Calculated properties

## alpha-SnS, isolated sheet, 3-layer
HSE results
theoretical bandgap: 1.72 eV
experimental value: SnS (orthorhombic monolayer, Pnma): optical gap 1.4 eV (monolayer, UV-visible absorption)

## CuAgBr2 (P-4m2)
GFN1-xTB (tight binding) results
theoretical bandgap: 2.11 eV

## TiO2(010) slab (No. 62), d_slab = 7.5 Å
GGA-PBE results
theoretical bandgap: 3.26 eV
experimental value: TiO2 (TiO2(B)): band gap 3.0 eV (n-type)

## TiGeO4 (No. 65)
HSE06+D3(BJ) results
theoretical bandgap: 2.92 eV

## beta-Si3N4(0001) slab, d_slab = 4.4 Å
PW91 results
theoretical bandgap: 1.26 eV
experimental value: bulk Si3N4 (amorphous): band gap 5.0 eV (approximate value)

## W2MoTe2SSe3, sheet
HSE results
theoretical bandgap: 1.90 eV

## GeSiN2O (P21)
GGA-PBEsol results
theoretical bandgap: 3.80 eV

## Zn6Se2STe3 (No. 157)
GGA-PBEsol results
theoretical bandgap: 0.40 eV

## MgPb3(11-20) slab (No. 187), d_slab = 3.5 Å
GGA-PBE results
theoretical bandgap: 0.00 eV

## GaAlO3(10-11) slab (No. 148), d_slab = 16.3 Å
LDA results
theoretical bandgap: 2.39 eV
experimental value: GaAlO3 (alloy, R-3c): band gap 6.45 eV (film, XPS energy-loss onset)

## rhombohedral GeSe(11-20) slab, d_slab = 15.7 Å
HSE06@PBE results
theoretical bandgap: 0.88 eV
experimental value: bulk GeSe (Pnma): band gap 1.0 eV (single crystal, optical absorption)

## ordered Cd0.75Zn0.25Te(010) slab (No. 8), d_slab = 4.5 Å
r²SCAN results
theoretical bandgap: 2.81 eV

## ordered W0.5Mo0.5(100) slab (No. 65), d_slab = 6.3 Å
rVV10 results
theoretical bandgap: 0.00 eV

## Na2LiGaAs2(110) slab (No. 64), d_slab = 13.9 Å
PBE0@PBE results
theoretical bandgap: 1.96 eV

## YAlN2 (No. 123)
GW (G0W0@PBEsol) results
theoretical bandgap: 0.92 eV

## ordered In0.75Ga0.25N(010) slab (No. 8), d_slab = 8.7 Å
PBEsol+D3(BJ) results
theoretical bandgap: 0.51 eV

## ZnSnBr6 (No. 146), isolated sheet, 1L nanosheet
HSE06@PBE results
theoretical bandgap: 3.10 eV

## CaCd2As2(11-20) slab (No. 164), d_slab = 6.7 Å
HSE06@PBE results
theoretical bandgap: 0.70 eV

## PdNi3 (Pmmn)
GGA-PBEsol results
theoretical bandgap: 0.00 eV

## AsSbSTe2 (No. 160), isolated sheet, 1L nanosheet
PBE0@PBE results
theoretical bandgap: 1.74 eV

## NaLi2TlTe3 (No. 123)
r²SCAN results
theoretical bandgap: 0.00 eV

## Ge6Se7S5 (No. 1)
r²SCAN results
theoretical bandgap: 2.08 eV

## Zr2TiSi3O12 (No. 3)
HSE results
theoretical bandgap: 5.94 eV

## AlBN2 (P3m1), (11-20) surface, 4.3 Å film
HSE06@PBE results
theoretical bandgap: 3.19 eV

## CsTlTiF6 (No. 156)
HSE results
theoretical bandgap: 5.28 eV

## orthorhombic tridymite (SiO2) (No. 20), (110) slab, d_slab = 8.8 Å
HSE06@PBE results
theoretical bandgap: 4.43 eV
experimental value: bulk SiO2 (phase not stated): band gap 8.8 eV (approximate value)

## Na2TaNbO6 (No. 146)
HSE06@PBE results
theoretical bandgap: 4.56 eV

## MgZnSi2N4 (No. 4)
HSE results
theoretical bandgap: 4.93 eV

## CsI3(010) slab (No. 62), d_slab = 13.6 Å
PBE0@PBE results
theoretical bandgap: 3.41 eV
experimental value: bulk CsI3 (Pnma): band gap 1.79 eV (single crystal)

## Mg3H2Cl4 (No. 139)
PBE+D3 results
theoretical bandgap: 3.82 eV

## In2GaSb2As(100) slab (No. 44), d_slab = 8.8 Å
HSEsol results
theoretical bandgap: 1.32 eV

## Nb2SeS3Br4 (No. 8), isolated sheet, 2-layer
HSE06@PBE results
theoretical bandgap: 2.16 eV